Crystal; Space group; System; Method; Result; expt.
(001) YSBr surface; No. 59; -; r²SCAN+rVV10; "χ (semilocal DFT) 4.02 eV; ionisation energy I at the semilocal level 7.23 eV"; -
Ti₃RhN; No. 63; -; r²SCAN; K_0 201 GPa; -
CaGd₄O₇; No. 12; -; r²SCAN; cell volume per atom 14 Å³/atom; -
Cu₂SBr; No. 122; -; HSE06+D3; ΔE_f -0.2 eV/atom; -
CrB-type YGe; Cmcm; (001) surface; r²SCAN; surface energy γ 1.1 J m-2; -
ordered CdTe₀.₂₅Se₀.₇₅; No. 25; -; r²SCAN+rVV10; "lightest principal electron mass 0.10 m0; m*_e along the heaviest axis 0.10 m0; energy separation to the next conduction band at the CBM 2.14 eV; minimum interband spacing to the next-higher band over near-edge electron states 2.05 eV; energy of the lowest opposite-spin conduction state above the conduction band minimum 0.00 eV; effective hole mass m_h* along the direction of smallest mass 0.20 m0"; -
NaGdS₂; No. 166; -; r²SCAN+rVV10; cell volume per atom 23 Å³/atom; volume 23.11 Å³/atom (304 K, diffraction)
(001) Cu₂Ga₂TeS₃ surface; No. 5; -; r²SCAN; surface energy γ 0.5 J m-2; -
IrCu3; R-3m; (0001) surface, slab: large; RPBE; ΔE_S (RPBE) -1.795 eV; -
TmPt3Ga2; P63/mmc; -; r²SCAN; "shear modulus 63 GPa; modulus of elasticity in tension 168 GPa"; -
Mg₈Hg₂₄Te₃₂Br; No. 160; NSP calculation; r²SCAN+rVV10; cell volume per atom 34 Å³/atom; -
(001) W₂Al₃Ge surface; No. 5; -; r²SCAN; surface energy γ 2.0 J m-2; -